Calculated properties

Compound & Space group & System & Method & Result & lab value \\
\hline
HfZrN2 & C2/m & - & GGA-PBEsol & volume per atom 11.6 Å^3/atom & - \\
t-ZrO2 & - & pressure: 4 GPa & PET-OMAD-S (machine-learned potential) & volume per atom 10.8 Å^3/atom & ZrO2 (P42/nmc) at ambient pressure: volume = 11.13 Å³/atom (diffraction) \\
HfGeO4 & Cmmm & - & GW (G0W0@PBE) & theoretical direct band gap 3.289 eV & - \\
PdNi6AgIn4 & Pmm2 & biaxial ε_∥ = +0.75%, (001) plane & r2SCAN meta-GGA & mean density of states in a window of roughly ±0.4 eV centred on E_F 0.702 states/eV per atom & - \\